First-principles data

## rhombohedral Al4P3Sb [R3m, No. 160]
r²SCAN results
remark: doubtful: it includes the strain energy of another functional's geometry
formation energy from the elements: -0.56 eV atom⁻¹

## orthorhombic SiSn [Imm2, No. 44]
SCAN results
remark: doubtful: it includes the strain energy of another functional's geometry
formation energy from the elements: 0.20 eV atom⁻¹

## TiPtSi2 [Pmn21]
PET-OMat-S (machine-learned potential) results
formation energy from the elements: -0.58 eV atom⁻¹

## MgZnCd2O4 [Cmc21]
GGA-PBEsol results
formation energy from the elements: -1.53 eV atom⁻¹

## Mn2FeCo2Ni7 [Pm]
r²SCAN results
formation energy from the elements: -0.14 eV atom⁻¹

## cubic AlN [F-43m, No. 216]
GGA-PBE results
remark: doubtful: it includes the strain energy of another functional's geometry
formation energy from the elements: -1.39 eV atom⁻¹
lab value: AlN (P63mc): formation enthalpy = -318 kJ/mol (298 K, Kubaschewski thermochemical tables)

## WMoN [R3m]
GGA-PBEsol results
formation energy from the elements: -0.32 eV atom⁻¹

## orthorhombic Si3CSn2 [Imm2, No. 44]
r²SCAN results
remark: doubtful: it includes the strain energy of another functional's geometry
formation energy from the elements: 0.47 eV atom⁻¹

## trigonal Al2GaH9 [P-3m1, No. 164]
PET-MAD-S 1.6 (machine-learned potential) results
formation energy from the elements: 0.09 eV atom⁻¹

## tetragonal YSi2TaO8 [I-4, No. 82]
SevenNet-0 (machine-learned potential) results
formation energy from the elements: -2.92 eV atom⁻¹

## monoclinic SnSi5GeC5 [Pm, No. 6]
r²SCAN results
formation energy from the elements: 0.18 eV atom⁻¹

## vacancy-ordered double perovskite SnCs2Cl6 [Fm-3m, No. 225]
PBE+D3 results
remark: doubtful: it includes the strain energy of another functional's geometry
formation energy from the elements: -1.71 eV atom⁻¹

## orthorhombic Cd3SeTe2 [Imm2, No. 44]
PET-MAD-S 1.6 (machine-learned potential) results
formation energy from the elements: -0.64 eV atom⁻¹

## trigonal Ge5Si2C [P3m1, No. 156]
LDA results
remark: doubtful: it includes the strain energy of another functional's geometry
formation energy from the elements: 0.36 eV atom⁻¹

## rhombohedral Al8P4SbAs3 [R3m, No. 160]
PET-MAD-S 1.6 (machine-learned potential) results
formation energy from the elements: -0.59 eV atom⁻¹

## cubic GeSb [Fm-3m, No. 225]
GGA-PBEsol results
formation energy from the elements: 0.10 eV atom⁻¹